Simulation summary

At the SCAN level, ordered Ga0.2Al0.8P (No. 82) (+1.6% (001) biaxial strain) shows a calculated band gap Eg of 1.73 eV.

According to r2SCAN+SOC, ordered In0.75Ga0.25P0.75Sb0.25 (No. 160) (+3% uniaxial deformation along [1-100], cell otherwise fixed) has a total energy per atom referenced to zero strain of 8.371 meV atom⁻¹ and a uniaxial stress σ (positive in tension) of 3.311 GPa.

According to PBEsol+U+D3(BJ)-ATM, ZnIn2Te2Se2 (No. 5) has an average volume per atom of 28.5 Å^3/atom.

According to MS2, rock-salt ZrC (Fm-3m) (+3% biaxial strain in the (110) plane) has an average volume per atom of 13.5 Å^3/atom. Experiment gives unstrained ZrC (Fm-3m) a volume of 12.98 Å³/atom (298 K, diffraction).

At the r2SCAN level, Mo5RuAgAl (No. 25) shows an average volume per atom of 15.2 Å^3/atom.

At the PBEsol level, Ni3AgN (No. 221) (-3% (001) biaxial strain) shows an average volume per atom of 10.4 Å^3/atom.

At the PBEsol level, Al2SiS (No. 122) shows a bulk modulus K of 69 GPa.

At the PBEsol+SOC level, CrAg3Se4 (No. 215) shows a magnetic moment per atom of 0.14 μ_B/atom.

At the HISS level, Cu3O (No. 162) (pressurized to 6 GPa) shows an average volume per atom of 10.5 Å^3/atom.

At the HISS level, CoNi3Cu2Sn2 (Fmmm) (at 6 GPa) shows an average volume per atom of 12.3 Å^3/atom.

According to r2SCAN, Ba3In4O9 (No. 148) has an average volume per atom of 15.4 Å^3/atom.

At the SevenNet-0 (machine-learned potential) level, MgGeP2 (No. 122) (-1% (100) biaxial strain) (remark: without LO-TO splitting) shows an ω_max(Γ) of 336 1/cm.

At the r2SCAN level, NaBaTeF (No. 129) (remark: doubtful) shows a conduction-band effective mass of 0.95 m_0.

At the r2SCAN level, Zr6C2B (No. 162) (using the Zr6C2N cell parameters) shows a mean nearest-neighbour distance of 2.289 Å and an average B-site bond length (6 nearest neighbors) of 2.344 Å.

At the HSE06 level, SnCGeSi5 (No. 25) ([001]–[010] shear strain: +2.25%) (remark: without LO-TO splitting) shows an ω_max(Γ) of 692 1/cm.

According to MS-PBEl, Zn2CdHgSe4 (I-42m) has a conduction-band effective mass of 0.06 m_0.

According to r2SCAN+rVV10, Pb2GeSSe5 (No. 156) has a lowest q = 0 optical phonon frequency ν_opt (minus sign if imaginary) of -64.02 1/cm.

At the r2SCAN level, CsLuInF7 (No. 38) shows a lowest q = 0 optical phonon frequency ν_opt (minus sign if imaginary) of 53.71 1/cm, a mean electronic dielectric constant ε∞ of 2.302 and a n∞ (orientational average) of 1.517.

At the PBEsol level, AgZn2GaS4 (No. 121) shows a mean electronic dielectric constant ε∞ of 6.787, a n∞ (orientational average) of 2.605 and a refractive index difference ne − no of -0.015.

According to evGW0@r2SCAN, ZnCd5Te6 (No. 157) has a calculated band gap Eg of 1.86 eV.

According to HSE06, Rb2LuGaBr3Cl3 (No. 1) has a calculated band gap Eg of 4.59 eV.

At the HISS level, RaCd2As2 (No. 164) shows an average volume per atom of 28.5 Å^3/atom.

At the r2SCAN+D3(BJ)-ATM level, CuAgHgSnS4 (No. 82) (remark: doubtful: the gap is so narrow that the bands may be crossed or inverted) shows a calculated band gap Eg of 0.05 eV.

At the N12-SX level, BeHg2Zn2Se5 (No. 119) ([100] axis strained uniaxially by -2.4%) shows a calculated band gap Eg of 1.30 eV.

According to AM05, alpha-PbO2-type GeO2 has an average volume per atom of 9.5 Å^3/atom. Measurements on GeO2 (P42/mnm) find a volume of 9.21 Å³/atom (diffraction).

At the PBEsol level, LiCaBO3 (No. 2) shows a lowest q = 0 optical phonon frequency ν_opt (minus sign if imaginary) of 108.8 1/cm, a mean electronic dielectric constant ε∞ of 2.917 and a n∞ (orientational average) of 1.708.

According to HSE06, TlAg2InCl6 (No. 148) has a calculated band gap Eg of 3.77 eV.

According to r2SCAN, ordered AlP0.5As0.25Sb0.25 (No. 160) (+1.5% (0001) biaxial strain) has a lowest q = 0 optical phonon frequency ν_opt (minus sign if imaginary) of 56.73 1/cm, an average κL at 300 K of 30.26 W m⁻¹ K⁻¹, a κ_lat ⊥ c at 300 K of 38.44 W m⁻¹ K⁻¹ and an isotopically pure lattice thermal conductivity κ_pure at 300 K, averaged over x, y and z of 30.53 W m⁻¹ K⁻¹.

According to r2SCAN, Mo2Nb3N5 (No. 187) has an average volume per atom of 10.6 Å^3/atom.

At the r2SCAN+SOC level, Mg2CdHgZn2Te6 (P2) (-2.4% biaxial strain in the (001) plane) shows a calculated lowest direct bandgap of 0.822 eV.

At the BEEF-vdW level, CsCdBi (No. 129) ([100]–[001] shear strain: +5.4%) shows a near-Fermi-level density of states (DOS, window half-width ≈ 0.2 eV) of 0.131 states/eV per atom.

According to LC-ωPBE, Ag3CuS2 (No. 166) has a calculated band gap Eg of 7.18 eV. As measured, Ag3CuS2 (tetragonal, I41/amd) has a band gap of 1.05 eV (298 K, direct, approximate value).